Fe(IO3)3 (P63): calculated and measured properties

Band gap. Calculations give 1.98 eV with r2SCAN, 3.74 eV with HSE06, 1.92 eV with r²SCAN+rVV10 and 2.73 eV with r²SCAN+U. Experiment gives 2.1 eV (optical gap, taken as an indirect gap, at an unstated temperature, by optical absorption).

Bulk modulus. Calculations give 33.8 GPa with r2SCAN and 34 GPa with r²SCAN+U. In the lab it is 55 GPa (synchrotron powder X-ray diffraction).

Highest zone-center phonon (calculated without LO-TO splitting). Calculations give 828 cm⁻¹ with r2SCAN. In the lab it is 831 cm⁻¹ (Raman spectroscopy at ambient conditions).